First-principles data

With DFT (LDA), we obtain for FeCr$_{2}$Se$_{4}$ [C2/m, No. 12] (+3% biaxial strain in the (010) plane) a mean atomic volume of 15.4 Å^3/atom.
Calculations on TiWO$_{5}$ [Pmc2$_{1}$, No. 26] with DFT-PBEsol yield a mean atomic volume of 15.9 Å^3/atom.
With DFT (r2SCAN), we obtain for rock-salt SrS [Fm-3m, No. 225] (at 4.5 GPa) a mean atomic volume of 25.7 Å^3/atom. In experiments on SrS (Fm-3m) at ambient pressure, the volume is 27.26 Å³/atom (diffraction).
Calculations on NdIr$_{3}$B$_{2}$ [P6/mmm, No. 191] (+1.2% uniaxial strain along [11-20]) with MACE-MPA-0 (machine-learned potential) yield a mean atomic volume of 13.9 Å^3/atom.